Simulation summary

GaInBP3 (P3m1) | PBEsol | unit-cell parameter a 3.726 Å | lattice constant c 9.369 Å | mass per unit volume 4.250 g/cm3 | ⟨dNN⟩ 2.196 Å | shortest interatomic distance d_min 1.939 Å
rubidium graphite (P6/mmm), N atom occupying a C lattice site (NC) (site 2 of 2), 12.5% N substitution | PBE | unit-cell parameter a 4.932 Å | lattice constant c 5.834 Å | average of the 3 shortest interatomic distances from the doping site 1.428 Å | ΔV/V (per-atom volumes) -0.891 %
B2 RuAl (Pm-3m) | LDA | unit-cell parameter a 2.958 Å; vs observed: a = 2.992 Å (diffraction)
NbMoSSe3 (P3m1), Cl substituting for S (next to 3 Nb), 1 in 6 | r2SCAN+D3(BJ) | unit-cell parameter a 3.343 Å | lattice constant c 25.53 Å | average of the 3 shortest interatomic distances from the doping site 2.545 Å | ΔV/V (per-atom volumes) 0.014 %
Al5GaSb6 (P3m1) | r2SCAN | unit-cell parameter a 4.367 Å | lattice constant c 21.39 Å
ScNaCl4 (Pbcn), Se atom occupying a Cl lattice site (SeCl) (next to 1 Sc), on 1 of 16 sublattice sites | PBE | unit-cell parameter a 6.337 Å | lattice parameter b 15.71 Å | lattice constant c 6.452 Å | average distance from the dopant site to its nearest neighbor 2.612 Å | ΔV/V (per-atom volumes) 1.039 %
thortveitite-type indium pyrosilicate | PBE | unit-cell parameter a 6.720 Å | lattice parameter b 8.753 Å | lattice constant c 4.765 Å | mass per unit volume 4.835 g/cm3 | ⟨dNN⟩ 1.733 Å | β (conventional cell) 102.9 °; vs observed: a = 6.626, b = 8.604, c = 4.707 Å (single crystal, 300 K, single-crystal X-ray diffraction, on the paper's own axes), density = 5112 kg/m³
chalcopyrite lithium gallium ditelluride, Ge atom occupying a Ga lattice site (GeGa), on 1 of 10 sublattice sites | r2SCAN | unit-cell parameter a 6.377 Å | lattice constant c 11.91 Å | average of the 4 shortest interatomic distances from the doping site 2.746 Å | ΔV/V (per-atom volumes) 0.770 %
L10 FeNi (P4/mmm) | PBEsol | unit-cell parameter a 2.467 Å | lattice constant c 3.533 Å | mass per unit volume 8.845 g/cm3 | ⟨dNN⟩ 2.467 Å | shortest interatomic distance d_min 2.467 Å; vs observed: a = 2.533, c = 3.582 Å (diffraction); FeNi (tetrataenite, P4/mmm): density = 8.28 g/cm³
HfZrO4 (Pc) | r2SCAN | unit-cell parameter a 5.125 Å | lattice parameter b 5.194 Å | lattice constant c 5.299 Å | β (conventional cell) 99.41 °
NiCoTe4 (P-3m1) | PBE | unit-cell parameter a 3.849 Å | lattice constant c 10.78 Å | mass per unit volume 7.539 g/cm3 | ⟨dNN⟩ 2.570 Å | shortest interatomic distance d_min 2.563 Å
Y2PCl3 (P4/mmm), Te atom occupying a P lattice site (TeP), on 1 of 4 sublattice sites | PBEsol | unit-cell parameter a 5.558 Å | lattice constant c 5.224 Å | average of the 4 shortest interatomic distances from the doping site 2.954 Å | ΔV/V (per-atom volumes) 3.096 %